rhombohedral titanium molybdenum carbide (TiMoC2) [R-3m] was studied in DFT-PBE, where its lattice constant a equals 3.058 Å, its lattice constant c equals 15.14 Å, its density equals 6.819 g/cm³ and its mean distance to the nearest neighbour equals 2.166 Å.

Within PET-OMat-S (machine-learned potential), hexagonal cesium zirconium chloride (CsZrCl3) [P63/mmc] is found to have an elastic constant C44 of 8.20 GPa.

trigonal indium silver fluoride (In2AgF3) [P-3m1] was studied in DFT-PBEsol, where its density equals 6.375 g/cm³, its mean distance to the nearest neighbour equals 2.580 Å, its lattice constant a equals 3.961 Å, its lattice constant c equals 7.562 Å and its mean distance from the In site to its 6 nearest neighbours equals 2.679 Å.

In2PSb [P3m1] (P3m1 order with 38% unlike pairs) was studied in DFT-r2SCAN, where its density equals 5.236 g/cm³, its mean distance to the nearest neighbour equals 2.643 Å, its lattice constant a equals 4.393 Å and its lattice constant c equals 29.02 Å.

orthorhombic potassium tantalum niobium oxide (K3TaNb2O9) [Cmmm] (-0.8% biaxial strain in the (001) plane) was studied in MACE-MPA-0 (machine-learned potential), where its volume equals 13 Å³/atom.

Within DFT-PBEsol, monoclinic Si4C3Ge [Cm] (-1.5% uniaxial strain along [100]) is found to have a lattice constant a of 12.13 Å, a lattice constant b of 3.201 Å, a lattice constant c of 5.758 Å, a density of 3.678 g/cm³, a mean distance to the nearest neighbour of 1.950 Å and a shortest distance from Si to its first shell of neighbours of 1.883 Å.

In the lab, BeTe (zincblende, F-43m) shows a density of 5.09 g/cm³ (calculated (X-ray) density). B8 beryllium telluride was studied in DFT-PBE, where its density equals 5.885 g/cm³, its mean distance to the nearest neighbour equals 2.682 Å, its lattice constant a equals 3.844 Å, its lattice constant c equals 6.023 Å and its shortest distance from Be to another atom equals 2.682 Å.

tetragonal Ir-Cu-Al compound IrCuAl4 [P4/mmm] was studied in vdW-DF-cx (remark: doubtful: it includes the strain energy of another functional's geometry), where its energy of formation equals -0.3 eV/atom.

inverse spinel cobalt orthotitanate [Imma] was studied in PBE+U, where its net moment equals 0.0 μB/atom.

Within DFT-PBE, cubic lithium niobium sulfide (Li3NbS4) [P-43m] is found to have a volume of 28 Å³/atom.

In experiments on MoSSe (P3m1), the highest zone-centre phonon is 442 cm⁻¹ (film, 1 layer, 10 K, Raman). hexagonal MoSSe [P63mc] (+0.8% uniaxial strain along [1-100]) was studied in DFT (LDA) (remark: without LO-TO splitting), where its top optical phonon equals 446 cm-1.

Ge3Si3N8 [Imm2] was studied in DFT-PBE, where its lattice constant a equals 5.681 Å, its lattice constant b equals 5.705 Å, its lattice constant c equals 8.054 Å, its density equals 5.270 g/cm³, its mean distance to the nearest neighbour equals 1.870 Å and its shortest distance from Ge to its first shell of neighbours equals 1.870 Å.

Within SCAN, monoclinic NbTiNO3 [P21] (on the lattice of ZrNbNO3) is found to have a computed smallest direct gap of 2.448 eV.

When CdSiAs2 (I-42d) is measured, the band gap is 1.55 eV (chalcopyrite). chalcopyrite CdSiAs2 [I-42d] was studied in DFT-HSE06, where its computed smallest direct gap equals 1.489 eV.

tetragonal tin zinc oxide (SnZnO2) [P4mm] was studied in rev-vdW-DF2, where its hole mass (harmonic mean over directions) equals 1.493 m_e.

α-pentatantalum trisilicide [I4/mcm] (+0.5% biaxial strain in the (110) plane) was studied in DFT-PBE, where its density of states within about 0.4 eV of the Fermi level equals 0.368 states/eV per atom.

Experiment gives SnPSe3 (P21/c) a volume of 25.25 Å³/atom (diffraction). monoclinic SnPSe3 [C2/m] was studied in rev-vdW-DF2, where its volume equals 28 Å³/atom.

Within rSCAN, Cr3Re [P4/mmm] (remark: doubtful: the reference from which the result counts may be unsound) is found to have an energy of formation of 0.2 eV/atom.

Within DFT-PBEsol, orthorhombic yttrium indium nitride (Y2InN3) [Immm] is found to have a mean electron mass of 0.37 m_e.

tetragonal ordered Ga0.6Al0.4N [I-4m2] was studied in DFT-PBE, where its lowest optical phonon at the zone centre (negative if imaginary) equals 134.9 cm⁻¹, its mean electronic relative permittivity equals 5.403, its long-wavelength refractive index (mean over directions) equals 2.324 and its birefringence (extraordinary less ordinary index) equals -0.010.

Within DFT-PBEsol, monoclinic PtPdGeSi [Pm] (+2% biaxial strain in the (001) plane) is found to have a volume of 16 Å³/atom.

Within DFT-PBE, orthorhombic Pt-Ga compound Pt5Ga3 [Cmmm] is found to have a longest distance from Pt to its first shell of neighbours of 3.130 Å.

Cd2AsPTe6 [Cm] (+0.75% uniaxial strain along [010]) was studied in PBE+D3(BJ), where its lattice constant a equals 6.995 Å, its lattice constant b equals 12.25 Å, its lattice constant c equals 7.481 Å, its density equals 5.950 g/cm³, its mean distance to the nearest neighbour equals 2.595 Å and its shortest distance from Te to its first shell of neighbours equals 2.453 Å.

As measured, SrTe (Fm-3m) has a smallest direct gap of 3.6 eV (optical spectroscopy). rock-salt strontium telluride [Fm-3m] was studied in PBE0, where its computed smallest direct gap equals 3.912 eV.

Within DFT-PBEsol, Ag2VNbO6 [Fm-3m] (remark: without LO-TO splitting) is found to have a top optical phonon of 895 cm-1.

Within DFT-PBE, Ru2Co2Cu3Al7 [P4mm] (at 6 GPa) is found to have a change in volume of -3.602 %.

Within DFT-r2SCAN, ThSi [P63/mmc] (+1.5% uniaxial strain along [0001]) (remark: without LO-TO splitting) is found to have a top optical phonon of 257 cm-1.

monoclinic gallium aluminum nitride (Ga2AlN3) [Cm] (-1.5% biaxial strain in the (001) plane) was studied in DFT-PBEsol, where its volume equals 11 Å³/atom.

Within DFT-PBE, In2GaAlAs4 [Pm] (+1% biaxial strain in the (001) plane) is found to have an energy relative to the unstrained cell of 1.627 meV/atom and a mean in-plane stress, positive in tension of 1.090 GPa.

Within PBE+SOC, a two-dimensional crystal of PtS2 (platinum disulfide) (remark: doubtful) is found to have a hole mass (harmonic mean over directions) of 1.004 m_e.

Within SCAN, cubic Cs2SiF6 (cesium hexafluorosilicate) [Fm-3m] (on the lattice of Tl2SiF6) (remark: doubtful) is found to have a hole mass (harmonic mean over directions) of 6.801 m_e.

Within DFT-PBEsol, MnRuPt3Ni3 [P4mm] is found to have a computed band gap of 0.0 eV.